PBEsol run on TaMoAuAl5 in Pmm2, #25, -0.5% equibiaxial strain in (100) finished: volume per atom = 15.3 Å^3/atom
r²SCAN run on Cd5S3Se2 in Cm finished: volume per atom = 26.8 Å^3/atom
HSE06 run on Y4Pt3Ga in Pmm2, -1% biaxial strain in the (001) plane finished: volume per atom = 22.3 Å^3/atom
PBEsol run on NiAs-type scandium monotelluride in P63/mmc, #194 finished: volume per atom = 24.4 Å^3/atom
HSE12s run on V5Al2C3 in R-3m, #166 finished: volume per atom = 10.9 Å^3/atom
LDA run on 2H-tantalum(IV) sulfide in P63/mmc, #194, -0.5% equibiaxial strain in (0001) finished: volume per atom = 17.8 Å^3/atom; vs observed: unstrained TaS2 (P63/mmc): volume = 19.18 Å³/atom (diffraction)
r²SCAN run on Fe2NiSn3 in Cmmm, #65 finished: volume per atom = 18.1 Å^3/atom
PBEsol run on WCrNi in Imma, #74 finished: volume per atom = 12.2 Å^3/atom
r²SCAN run on pyrite-type SnO2 in Pa-3 finished: volume per atom = 11.1 Å^3/atom; vs observed: SnO2 (P42/mnm): volume = 11.91 Å³/atom (diffraction)
PET-MAD-S 1.6 (machine-learned potential) run on Ti3NiS6 in R-3, #148, -0.8% equibiaxial strain in (0001) finished: volume per atom = 16.7 Å^3/atom; vs observed: unstrained Ti3NiS6 (R-3): volume = 16.95 Å³/atom (diffraction)
PBEsol run on U2PN2 in P-3m1 finished: volume per atom = 15.5 Å^3/atom
SCAN run on B2 TiRu in Pm-3m finished: volume per atom = 14.2 Å^3/atom; vs observed: volume = 14.42 Å³/atom (diffraction)